tetragonal LaIrGa$_{5}$ (#123) | HSE06 (remark: without LO-TO splitting) | ω$_{max}$(Γ) 228 cm⁻¹
tetragonal CdGa$_{2}$SiAs$_{4}$ (#121) | LAK | conduction-band effective mass 0.09 m_e
MgVI4 (P2/m) | rVV10 | maximum local spin moment 2.741 μB
orthorhombic Sr$_{2}$CdPSb (#36) | HSE06 | volume 30.4 A^3/atom
rhombohedral Cs$_{2}$RbMg$_{3}$H$_{9}$ (#166) | LC-ωPBE | computed band gap 8.94 eV
TaNb2S6H3 (Cm) | rVV10 (remark: without LO-TO splitting) | ω$_{max}$(Γ) 1398 cm⁻¹
trigonal In$_{2}$GaAlP$_{4}$ (#156) | HSE06 | enthalpy of formation -0.44 eV/atom
La5Al (Cmmm) | PET-OMat-S (machine-learned potential) | bulk modulus B 29 GPa
PtAlF6 (C2/m) | vdW-DF-cx | volume 12.4 A^3/atom
rhombohedral Zr$_{2}$VIn$_{3}$ (#166) | AM05 | magnetic moment per atom 0.15 μB per atom
NiWO4 (P2/c), +2% biaxial strain in the (001) plane | PBEsol (remark: not the ground state) | minimum optical phonon frequency ω$_{min}$ at the Γ point (imaginary modes negative) 93.26 cm⁻¹
monoclinic CuAu$_{2}$Ag$_{6}$Sn$_{3}$ (#12) | LDA (remark: doubtful: it includes the strain energy of another functional's geometry) | mixing enthalpy with respect to P4/mmm AuAg$_{2}$Sn and P4/mmm CuAg$_{2}$Sn 5.062 meV/atom
tetragonal Ni$_{6}$GeAs (#123) | r2SCAN | enthalpy of formation -0.19 eV/atom
rhombohedral MgIn$_{2}$SnO$_{6}$ (#146) | r2SCAN | minimum optical phonon frequency ω$_{min}$ at the Γ point (imaginary modes negative) 139.2 cm⁻¹ | average ε$_{∞}$ 4.016 | polarization-averaged long-wavelength refractive index 2.004 | n$_{e}$ − n$_{o}$ -0.050
tetragonal HfTiMnPt (#99) | HSE06 | mean density of states in a window of roughly ±0.2 eV centred on E$_{F}$ 0.379 states/eV per atom | avg. Fermi velocity v$_{F}$ 5.229 10⁵ m/s
trigonal gadolinium oxysulfide (#164), in the Er$_{2}$O$_{2}$S lattice | HISS | computed band gap 4.42 eV [experimental value: unstrained Gd2O2S (P-3m1): optical gap = 4.6 eV (roughly, at an unstated temperature)]
YPdAuAg (F222) | r2SCAN (remark: doubtful: it relaxed to a cell whose proportions differ from the given one's by over 8%) | volume 19.0 A^3/atom
tetragonal ZrTi$_{2}$MoGe$_{2}$ (#99) | HISS | mean density of states in a window of roughly ±0.2 eV centred on E$_{F}$ 0.425 states/eV per atom
rhombohedral Y$_{2}$ZnGeO$_{6}$ (#148) | PBEsol | enthalpy of formation -2.61 eV/atom
monoclinic La$_{2}$ZnHgHf$_{2}$As$_{6}$ (#6) | r²SCAN+D3(BJ)-ATM | mean density of states in a window of roughly ±0.4 eV centred on E$_{F}$ 0.126 states/eV per atom
rhombohedral Sc$_{2}$InS (#166) | r²SCAN+rVV10 | volume 20.7 A^3/atom
rhombohedral ordered Mg$_{0.5}$Hg$_{0.5}$S (#166), (0001)-plane biaxial strain: +1% | r2SCAN | static ε$_{r}$ 8.1
tetragonal MnMoAl (#129) | PBEsol | volume 13.3 A^3/atom
orthorhombic NiCu$_{2}$Al$_{3}$ (#65), in the PtCu$_{2}$Al$_{3}$ lattice | r2SCAN | electron-phonon coupling parameter 0.382 | electron MFP at 300 K 16.36 nm
triclinic MgGaAlS$_{2}$Te$_{2}$ (#1) | SevenNet-0 (machine-learned potential) | bulk modulus B 29 GPa
L12 HfIr$_{3}$ | TPSS | computed band gap 0.00 eV
InAl2N3 (P3m1), +2% uniaxial strain along [0001] | r²SCAN-L | energy relative to the unstrained structure 5.058 meV/atom | σ (uniaxial, tension positive) 7.030 GPa
FeZn5 (R32) | SevenNet-l3i5 (machine-learned potential) (remark: not the ground state) | minimum optical phonon frequency ω$_{min}$ at the Γ point (imaginary modes negative) 85.93 cm⁻¹
trigonal SrPtWO$_{6}$ (#149) | r²SCAN+D3(BJ)-ATM | static ε$_{r}$ 13.6
tetragonal HfThCl$_{8}$ (#119) | PET-OMat-S (machine-learned potential) | Debye temperature (elastic) 220.2 K
tetragonal Rb$_{2}$Sc$_{2}$F$_{4}$Br$_{3}$Cl (#107) | r²SCAN+D3(BJ) | static ε$_{r}$ 6.9
monoclinic HgCu$_{3}$O$_{2}$ (#3) | PBEsol | computed band gap 0.00 eV